tetragonal ZnCaBa [P4/mmm] / DFT-PBEsol / average volume per atom: 34 A^3/atom
tetragonal ZnNiRhV [P4mm] / DFT-PBEsol / average volume per atom: 12 A^3/atom
rhombohedral NiCoRu2 [R-3m] / DFT-PBEsol / average volume per atom: 12 A^3/atom
monoclinic BiSbTe2O7 [C2] / DFT-HSE06 / average volume per atom: 17 A^3/atom
orthorhombic CdSrBaAs2 [Cmc2_1] / DFT-HSE06 / average volume per atom: 31 A^3/atom
monoclinic Bi2PbTeSe3 [P2/m] / rev-vdW-DF2 / average volume per atom: 31 A^3/atom
orthorhombic Al6Cu5Ni [Cmmm] / r2SCAN+rVV10 / average volume per atom: 13 A^3/atom
NiAs-type BaO [P63/mmc] / DFT-PBEsol / average volume per atom: 20 A^3/atom
hexagonal Zn4Mg4Co [P-6] / PET-OMat-S (machine-learned potential) / average volume per atom: 17 A^3/atom
orthorhombic GaPd3Ba3Si2Ge6 [Fmm2] / PET-OMAD-S (machine-learned potential) / average volume per atom: 21 A^3/atom
tetragonal ScSmSi [I4/mmm] / DFT-PBEsol / average volume per atom: 24 A^3/atom; vs experimental value: volume = 23.48 Å³/atom (diffraction)
HfZrSi2C4 [P3m1] / PET-OMat-S (machine-learned potential) / average volume per atom: 13 A^3/atom
cubic ordered K0.75Na0.25NbO3 [Im-3m] / DFT-PBEsol / average volume per atom: 13 A^3/atom
ZrTaNbMoS8 [Pmm2] / HSE06+D3(BJ) / average volume per atom: 19 A^3/atom
Ba6Au3Sb2As [Immm] / DFT-r2SCAN / average volume per atom: 34 A^3/atom
monoclinic SnPbS2 [C2/m] / DFT-r2SCAN / average volume per atom: 26 A^3/atom
monoclinic V2ZrHf2Se10 [C2/m] / r2SCAN+D3(BJ) / average volume per atom: 23 A^3/atom
orthorhombic ordered Ga0.5Al0.5P0.75As0.25 [Cmm2] / PET-OMat-S+D3(BJ) (machine-learned potential) / average volume per atom: 21 A^3/atom
tetragonal HgCd2SeTe2 [I-4m2] / DFT-PBEsol / average volume per atom: 32 A^3/atom
InAl2P2As [I-4m2] / DFT-PBEsol / average volume per atom: 23 A^3/atom
tetragonal AlHf4P [P4/mcc] / PET-OMAD-S (machine-learned potential) / average volume per atom: 18 A^3/atom
triclinic ordered Cd0.8Zn0.2Se0.4S0.6 [P1] / DFT-HSE06 / average volume per atom: 26 A^3/atom
Ir4MgZnAl2 [I4/mmm] / OFR2 / average volume per atom: 14 A^3/atom
orthorhombic BiPtSe [Pmn2_1] / PET-MAD-S 1.6 (machine-learned potential) / average volume per atom: 24 A^3/atom